[DFT-r2SCAN] HfS3 (space group P21/m), Pb substituting for S (site 2 of 3), 1 in 24 (remark: doubtful): computed largest Eg near the Fermi energy = 0.257 eV; vs observed: undoped HfS3 (P21/m): band gap 1.95 eV